Computed values

At the r2SCAN+SOC level, a (112̄0)-oriented SrLaCu₂Sb₂ surface (P3̄m1, No. 164) (t_film = 8.8 Å) shows an electron work function of 3.2 eV. According to DFT (r2SCAN), Co₃Ag₃Cu₂ (R3m, No. 160) has a density of states within about 0.4 eV of the Fermi energy of 0.568 states/eV per atom, an electron spin polarization in an energy window around E_F of -53.98 % and a highest spin moment of any atom of 2.045 μB. According to DFT (r2SCAN), palladium substituting for nickel (PdNi) in HNiOF (R3m, No. 160) (1/7 substitution) (remark: doubtful: the run may have ended in a false, metastable or unconverged electronic or spin state) has an energy of substitution of 2.6 eV. At the DFT (PBEsol) level, Y₃GeTe₂ (P3̄m1, No. 164) shows a bulk modulus B of 66 GPa. At the hybrid DFT (HSE06) level, a neutral selenium-on-tellurium antisite (SeTe) (site 1 of 3) in Cd₅ZnSe₃Te₃ (P3m1, No. 156) (36-atom simulation cell) shows a calculated largest energy gap near the Fermi level of 1.077 eV and a calculated E_LUMO − E_HOMO of 1.077 eV. At the DFT (r2SCAN) level, a (010)-oriented Ni₃AgSn₃ surface (Cm, No. 8) (t_film = 8.2 Å) shows an electron work function of 4.5 eV. According to r2SCAN+D3(BJ), a sheet of HfZrS2Se2 (C2/m) (5 layers) has a direction-averaged hole mass m_h (harmonic mean) of 0.234 mₑ. At the DFT (r2SCAN) level, H substituting for O (4-fold site) in Ba2BiTaO6 (C2/m) (1 in 18) shows a calculated largest energy gap near the Fermi level of 1.768 eV and a calculated E_LUMO − E_HOMO of 0.693 eV. Experimentally, Ba2BiTaO6 (R-3) has a band gap of 3.2 eV (film, 40 nm, optical absorption). According to DFT (r2SCAN), the (100) surface of Rh3Sn (I4/mmm) (5.9 Å film) has a density of states within about 0.2 eV of the Fermi energy of 0.977 states/eV per atom. At the rVV10 level, a (110)-oriented monoclinic aluminum orthoniobate surface (t_film = 7.2 Å) shows an electron affinity χ of 3.4 eV. At the DFT (r2SCAN) level, CaAg₂In (Fm3̄m, No. 225) shows a density of states within about 0.2 eV of the Fermi energy of 0.414 states/eV per atom and a ⟨v_F⟩ of 8.418 10⁵ m/s. At the DFT (PBEsol) level, CoNi3Cu6 (C2) shows a net magnetization of 0.3 μB/atom.